Calculated properties

compound & space group & case & theory & V/N [Å3/atom] & experiment \\
\hline
TiWAs2 & #44 & -1% biaxial strain in the (010) plane & DFT-PBEsol & 15.9 & - \\
In2PSb & P-4m2 & P-4m2 order with 33% unlike pairs & PET-OMAD-S (machine-learned potential) & 29.7 & - \\
Ga2Se3 & #178 & - & PET-OMAD-S (machine-learned potential) & 24.6 & Ga2Se3 (Cc): volume = 24.56 Å³/atom (diffraction) \\
wurtzite SiGe & #186 & - & PBE+SOC & 22.1 & - \\
CoNiSi4 & #123 & +0.5% biaxial strain in the (001) plane & SevenNet-0 (machine-learned potential) & 13.1 & - \\
W2Mo2S7Se & #8 & - & PBE+D3(BJ) & 17.7 & - \\
Nb5C2N3 & #166 & +2.4% biaxial strain in the (0001) plane & DFT-PBEsol & 11.0 & - \\
GeSi2N4 & #160 & -1.2% uniaxial strain along [1-100] & GFN1-xTB (tight binding) & 9.4 & - \\